Simulation summary

| formula | symmetry | system | theory | remark | result | measured |
|---|---|---|---|---|---|---|
| monoclinic Nb2Au | C2/m | - | r²SCAN | - | mean atomic volume 18 Å³ per atom | - |
| triclinic C6H8N10O10 | P-1 | at p = 6 GPa | r2SCAN+D3(BJ) | doubtful | average electron effective mass 4.78 m_e | - |
| trigonal VWCN | P3m1 | - | PET-MAD-S 1.6 (machine-learned potential) | - | wavenumber of the lowest-lying optical phonon at the Brillouin zone centre (negative if imaginary) 88.32 1/cm | - |
| TiAg2Al | P4/mmm | - | HISS | - | transverse acoustic velocity vT in polycrystalline form 2.163 km/s; Debye temperature ΘD from the average sound velocity 282.0 K | - |
| cubic Re3Ge | Pm-3n | - | HSE06 | - | wavenumber of the lowest-lying optical phonon at the Brillouin zone centre (negative if imaginary) -71.30 1/cm | - |
| gamma-trititanium pentaoxide | - | - | MS2 | doubtful: the average over energy may be far from the value at the Fermi level itself, and can even change the other way | density of electronic states g(E) within roughly 0.4 eV on either side of the Fermi level 0.638 states/eV per atom | - |
| gupeiite (triiron silicide) | - | - | MACE-MPA-0 (machine-learned potential) | - | mean atomic volume 11 Å³ per atom | volume = 11.24 Å³/atom (diffraction) |
| orthorhombic Ti2V4Pd3 | Fmm2 | +4.5% shear, axes [010] and [001] | vdW-DF2 | - | density of electronic states g(E) within roughly 0.2 eV on either side of the Fermi level 1.556 states/eV per atom; E_strained − E_unstrained 6.807 meV/atom; τ_shear 2.997 GPa | - |
| CaZn | Cmcm | +1.2% shear strain between [100] and [010] | LDA | - | density of electronic states g(E) within roughly 0.2 eV on either side of the Fermi level 0.828 states/eV per atom; E_strained − E_unstrained 0.203 meV/atom; τ_shear 0.219 GPa | - |
| Pt3Te2 | R32 | -1.5% biaxial strain in the (11-20) plane | PBEsol | - | theoretical E_gap 0.0 eV | - |
| monoclinic Sc6Zn6SnPb2 | C2/m | at p = 9 GPa | LDA | - | density of electronic states g(E) within roughly 0.4 eV on either side of the Fermi level 0.718 states/eV per atom | - |
| rhombohedral Zn2HfSiO6 | R3 | - | PBEsol | - | wavenumber of the lowest-lying optical phonon at the Brillouin zone centre (negative if imaginary) 61.13 1/cm; orientationally averaged electronic relative permittivity εr,∞ 4.554; directionally averaged long-wavelength refractive index 2.134; optical birefringence (extraordinary minus ordinary) -0.034 | - |
| rhombohedral Ti8SiC3 | R-3m | - | PBEsol | doubtful: two programs disagree under PBEsol | Im(ñ) at 589 nm 2.497 | - |
| orthorhombic Zn2Cd3S3Se2 | Imm2 | - | PBEsol | - | mean atomic volume 24 Å³ per atom | - |
| monoclinic Ti6C3S2 | C2/m | - | MS-PBEl | - | density of electronic states g(E) within roughly 0.4 eV on either side of the Fermi level 0.488 states/eV per atom | - |
| monoclinic Mg4CdZnS6 | P2/m | - | r²SCAN | - | average electron effective mass 0.33 m_e | - |